Calculated properties

rhombohedral BaO3Ti (space group R3m), (0001) biaxial strain, ε = +1.6%
functional: HSE
calculated direct gap E_g,dir: 4.493 eV
measured: unstrained BaO3Ti (tetragonal, P4mm): smallest direct gap = 3.13 eV (single crystal, 298 K, from k^2 extrapolation, optical absorption edge)

B2NP (space group R3m), (0001) biaxial strain, ε = +1.5%
functional: HSE
calculated direct gap E_g,dir: 2.266 eV
strain energy: 6.604 meV per atom
average in-plane stress (tensile positive): 7.928 GPa

Mo3SSe7W (space group P3m1)
functional: HSE06+D3(BJ)
calculated direct gap E_g,dir: 1.310 eV

HfS3SeTi (space group Cm)
functional: HSE06+D3(BJ)
calculated direct gap E_g,dir: 0.871 eV

AlGa2N2P (space group Imm2), +2.4% biaxial strain in (001), no Poisson relaxation
functional: HSE
calculated direct gap E_g,dir: 1.153 eV

AlGaNP (space group Pmc21), at a pressure of 9 GPa
functional: HSEsol
calculated direct gap E_g,dir: 1.235 eV

CdGaSSb (space group R3m)
functional: HSE
calculated direct gap E_g,dir: 0.934 eV

TlSe-type InKS2
functional: HSE
calculated direct gap E_g,dir: 3.311 eV
direction-averaged hole mass m_h (harmonic mean): 0.995 m_0

PbSe4Sr3 (space group Pmmm)
functional: rev-vdW-DF2
calculated direct gap E_g,dir: 2.013 eV

BrF6K (space group R-3m)
functional: rSCAN
calculated direct gap E_g,dir: 4.337 eV

Br2ClNbO (space group C2), -0.8% strain applied along the [100] axis
functional: HSE06+D3(BJ)
calculated direct gap E_g,dir: 3.208 eV
strain energy: 0.124 meV per atom
σ_uniaxial (tensile > 0): -0.217 GPa

Al2GaIn5O12 (space group P1)
functional: HSE
calculated direct gap E_g,dir: 3.634 eV

SrInClBr2 (space group P21/m)
functional: HSE
calculated direct gap E_g,dir: 3.730 eV

AlBN2 (space group R3m), (0001) biaxial strain, ε = +1%
functional: r²SCAN
calculated direct gap E_g,dir: 4.634 eV

Li3NbO4 (space group I4/mmm), at a pressure of 6 GPa
functional: DSH
calculated direct gap E_g,dir: 3.569 eV

w-AsB, (10-10) biaxial strain, ε = -0.5%
functional: GGA-PBEsol
calculated direct gap E_g,dir: 2.091 eV
measured: unstrained AsB (F-43m): smallest direct gap = 4.12 eV (298 K, ellipsometry)

O6SnSrTe (space group P312)
functional: mBJ
calculated direct gap E_g,dir: 4.892 eV

Cd2Sc3InO8 (space group R-3m), -1.2% biaxial strain in the (0001) plane
functional: revM11
calculated direct gap E_g,dir: 9.738 eV

H6IrKNaRb (space group F-43m)
functional: B1WC
calculated direct gap E_g,dir: 4.866 eV

anatase HfO2, -1% strain applied along the [001] axis
functional: WC
calculated direct gap E_g,dir: 4.709 eV
measured: unstrained HfO2 (monoclinic, P21/c): smallest direct gap = 5.61 eV (powder, 300 K, diffuse reflectance)

CdGeO4Pb (space group Pmc21), in the CdSnGeO4 lattice
functional: HSE
remark: doubtful: this method may have relaxed the cell to another structure than the given one
calculated direct gap E_g,dir: 1.030 eV

HgLi2SeSnTe3 (space group Cm), under uniaxial strain of +2.4% in the [010] direction, other dimensions fixed
functional: evGW@r2SCAN
calculated direct gap E_g,dir: 1.474 eV

As2AuIn3Te2 (space group P-4m2), in the AgIn3As2Te2 lattice
functional: HSE12
calculated direct gap E_g,dir: 0.199 eV

HgSSi (space group Pmn21)
functional: r²SCAN
calculated direct gap E_g,dir: 0.631 eV